DFT results

Crystal, Symmetry, Case, Method, Remark, Result, expt.
ZrV3, P4/nmm, -, HISS+SOC, doubtful: it relaxed to a cell whose proportions differ from the given one's by over 8%, computed band gap 0.00 eV, -
Ti3Ag2, I4/mmm, -, PBEsol+SOC, -, density of states within about 0.2 eV of the Fermi level 1.093 states/eV per atom, -
K2PtCl6-type Rb2TeCl6, -, -, PBEsol, -, volume 29.5 Å³ per atom, volume = 29.77 Å³/atom (diffraction)
bcc Sn, -, -, HSE03, -, computed band gap 0.00 eV, Sn (Fd-3m): band gap = 0 eV (at an unstated temperature)
YMn2B6, Immm, -, SevenNet-l3i5 (machine-learned potential), -, lowest optical phonon at the zone centre (negative if imaginary) 141.0 cm⁻¹, -
hexagonal graphite (C), -, +1.5% shear strain between [11-20] and [0001], GFN1-xTB (tight binding), -, computed band gap 0.00 eV, "unstrained C (graphite, P63/mmc): band gap = 0.0 eV (0 K)"
Na2LiCu3Si6, R32, -, PET-OMat-S (machine-learned potential), -, volume 21.8 Å³ per atom, -
SnTa3Se6Te2, P3m1, at 4.5 GPa, mBEEF, -, density of states within about 0.4 eV of the Fermi level 0.516 states/eV per atom, -
Zn2Pb2As3P, C2, -, PET-OMat-S (machine-learned potential), -, lowest optical phonon at the zone centre (negative if imaginary) 48.37 cm⁻¹, -
CTe2, P42/mnm, -, r2SCAN+D3(BJ), -, lattice constant a 6.887 Å; lattice constant c 4.602 Å; density 4.066 g/cm³; mean distance to the nearest neighbour 1.905 Å; shortest distance from C to its first shell of neighbours 1.905 Å; longest distance from C to its first shell of neighbours 1.905 Å, -
B4As3N, P-43m, -, r2SCAN, -, volume 11.5 Å³ per atom, -
SiO2, P6322, -0.8% uniaxial strain along [0001], r2SCAN+D4, -, mean electron mass 0.57 electron masses, "SiO2 (amorphous): electron mass = 0.5 m_e (film, tunnelling effective mass, thermally grown thin oxide, Fowler-Nordheim tunnelling)"